Computed values

Formula; Symmetry; Case; Method; Remark; Calculated direct band gap [eV]; measured
tetragonal AgH4MoNS4; I-4; -; HSE06+D3; -; 2.432; -
orthorhombic CdZn2SSe2; Imm2; -; HSE06 hybrid DFT; -; 2.108; -
As2Se3; P-3m1; at 2 GPa; DFT-LDA; doubtful: the gap is so narrow that the bands may be crossed or inverted; 0.136; As2Se3 (phase not stated) at ambient pressure: smallest direct gap = 2.0 eV (single crystal, 300 K, optical absorption)
ScAg3As2O8; C2/m; at 4 GPa; M06-2X; -; 6.341; -
trigonal Ge3S2Se4; P-3m1; -; HSE12s; doubtful; 0.865; -
LiSr2NSe; P4/mmm; on the lattice of LiSr2NTe; TPSS; -; 0.359; -
TiSi2C3; P3m1; -; DFT (PBEsol); -; 1.229; -
orthorhombic Ba3SnO; Imma; -; HISS+SOC; doubtful: the k-points may have missed a band edge, or a crossing of bands; 0.435; -
NiAs-type magnesium selenide; P6_3/mmc; -; DFT (PBEsol); -; 2.354; MgSe (zinc blende, F-43m): band gap = 4.05 eV (300 K)
trigonal Ba2NH (barium hydride nitride); P-3m1; -; GW (G0W0@r2SCAN); -; 2.315; -
Na2AcYS4; P2/m; at 6 GPa; HSE06 hybrid DFT; -; 3.123; -
chalcopyrite magnesium silicon arsenide; -; +5.4% [001]/[100] shear strain; DD-RSH-CAM; -; 1.712; unstrained MgSiAs2 (I-42d): band gap = 1.83 eV
rhombohedral ordered In0.5Al0.5P0.75Sb0.25; R3m; -1% biaxial strain parallel to (11-20); GW (G0W0@r2SCAN); -; 1.351; -
rhombohedral ordered Mg0.5Zn0.5O; R3m; +3.6% (10-10) biaxial strain, out-of-plane dimension fixed; r2SCAN0; -; 4.130; Mg0.5Zn0.5O (alloy, P63mc): band gap = 4.5 eV (film)
trigonal LaAgZnAs2; P3m1; with the lattice vectors of LaAgZnP2; HSE06 hybrid DFT; -; 1.018; -
trigonal TlMgInCl6; P312; -; B3PW91; -; 5.098; -
monoclinic Sr4GeSI2; P2/m; -; PBE0; -; 1.298; -
AlNO4; P21; -; SCAN; -; 6.512; -
trigonal RbLaPbF6; P3; with the lattice vectors of CsLaPbF6; r2SCAN meta-GGA; -; 5.610; -
K2AcLaTe4; P2/m; -; DD-r2SCANH; -; 2.991; -
monoclinic ordered Sc0.375In0.375Ga0.25N; P2/m; +2.4% (010) biaxial strain, out-of-plane dimension fixed; HSE06 hybrid DFT; -; 2.202; -
galena (PbS); Fm-3m; -; r2SCAN0; -; 1.643; smallest direct gap = 0.41 eV (rocksalt, 300 K)
SrWS4; I41/a; on the lattice of CaWS4; HSE06 hybrid DFT; -; 1.969; -
cubic ordered BaHf0.5Zr0.5O3; Fm-3m; -; HSE06 hybrid DFT; -; 4.917; -